GGA-PBEsol gives LiBH4 (Cmc21) a formation energy of -0.32 eV/atom. When LiBH4 (Pnma) is measured, the formation enthalpy is -190 kJ/mol (at 298 K, by solution calorimetry).